First-principles data

With DFT-PBEsol, we obtain for the (11-20) face of MnFeNi2 intermetallic (R3m) (4.9 Å film) (remark: doubtful) a calculated band gap of 0.00 eV.

Calculations on Hf2Mn2Si4VZr (Cm) with WC yield a calculated band gap of 0.00 eV.

Calculations on the (110) face of Y4AgAl3 intermetallic (P4/mmm) (5.0 Å film) with EV93 yield a calculated band gap of 0.00 eV.

Calculations on monoclinic MgO4W with PBE0@PBE yield a calculated band gap of 5.85 eV. As measured, it has a band gap of 4.95 eV (77 K, excitation threshold of thermally stimulated luminescence).

Calculations on the (110) face of Fe3Ni8 intermetallic (C2/m) (9.5 Å film) with HSE12s yield a calculated band gap of 0.00 eV.

With HSE12, we obtain for FeGaAl (I4mm) a calculated band gap of 1.37 eV.

With DFT-HSE06, we obtain for the (010) face of magnesium vanadium oxide (MgVO3) (Cmcm) (5.1 Å film) a calculated band gap of 3.52 eV.

With TM, we obtain for Mg2Ir2LiZn3 intermetallic (C222) a calculated band gap of 0.00 eV.

Calculations on the (11-20) face of francium rhodium fluoride (FrRhF6) (R-3) (4.0 Å film) with DFT-HSE06 yield a calculated band gap of 2.15 eV.

With DFT-PBEsol, we obtain for the (10-10) surface of YCuPb (P63mc) (7.9 Å film) a calculated band gap of 0.00 eV.

Calculations on barium lanthanum niobium oxide (Ba2LaNbO6) (C2/m) with revM11 yield a calculated band gap of 10.46 eV.

Calculations on a (11-20) slab of vanadium iridium carbide (V2IrC) (about 7 Å thick (on the ordered crystal's own axes), with Cu for the outermost Ir) with DFT-HSE06 yield a calculated band gap of 0.00 eV.

With DFT-r2SCAN, we obtain for calcium magnesium mercury oxide (CaMg2Hg3O6) (C2/m) a calculated band gap of 2.56 eV.

With DFT (LDA), we obtain for Li2MgS2Se2Si (C2) a calculated band gap of 2.72 eV.

Calculations on the (010) face of FeSbSe (P2_1/c) (12.1 Å film) with HISS yield a calculated band gap of 0.60 eV.

Calculations on the (100) face of AsCs2F5 (I4mm) (6.6 Å film) with DFT-r2SCAN yield a calculated band gap of 5.26 eV.

With HSE03, we obtain for NbCoGe (Pnma) a calculated band gap of 0.00 eV.

With DFT-PBEsol, we obtain for the (001) surface of Al12Si (Im-3) (11.4 Å film) a calculated band gap of 0.00 eV.

With r2SCAN-L, we obtain for BaH2SSr (C2/m) a calculated band gap of 2.16 eV.

With DFT-HSE06, we obtain for Hf4Ir4Mo3WZr4 (P-43m) a calculated band gap of 0.00 eV.

Calculations on the (100) face of YTi2Al4 intermetallic (I4/mmm) (3.4 Å film) with PBEsol+DMFT yield a calculated band gap of 0.00 eV.

Calculations on the (11-20) surface of Ca2BiSb (R3m) (7.3 Å film) with DFT (LDA) yield a calculated band gap of 0.00 eV.

With DFT-HSE06, we obtain for the (010) face of Al3Cu2Hf2NiSc (Amm2) (11.1 Å film) a calculated band gap of 0.00 eV.

With HSEsol, we obtain for the (110) face of bialkali antimonide CsK2Sb (12.1 Å film) a calculated band gap of 0.86 eV. Measurements on CsK2Sb (cubic, AlCu2Mn type, Fm-3m) find a band gap of 1.0 eV (p-type).

Calculations on Au2CuSn3 (P6322) with r2SCAN+D3(BJ) yield a calculated band gap of 0.00 eV.

With DFT-HSE06, we obtain for titanium ruthenium silicide (TiRu6Si5) (Cmmm) a calculated band gap of 0.00 eV.

Calculations on Ni2CuIn intermetallic (I4/mmm) with LDA (VWN) yield a calculated band gap of 0.00 eV.

Calculations on the (101) face of titanium antimonide (Ti3Sb) (I4/mcm) (7.0 Å film) with MS-PBEl yield a calculated band gap of 0.00 eV. Measurements on bulk Ti3Sb (A15, Pm-3n) find a band gap of 0 eV (a metal, no gap).

Calculations on the (100) face of titanium ruthenium silicide (Ti2RuSi2) (P4/mbm) (12.3 Å film) with DFT-HSE06 yield a calculated band gap of 0.00 eV.

With DFT-HSE06, we obtain for the (100) face of Ge2NSc2Y2 (I4/mmm) (10.6 Å film) a calculated band gap of 0.00 eV.

Calculations on the (110) face of RuPt2Ni2Al5 intermetallic (P4mm) (8.5 Å film) with DFT-PBEsol yield a calculated band gap of 0.00 eV.

Calculations on AlAsIn4P4 (I-4m2) with DFT-HSE06 yield a calculated band gap of 1.57 eV.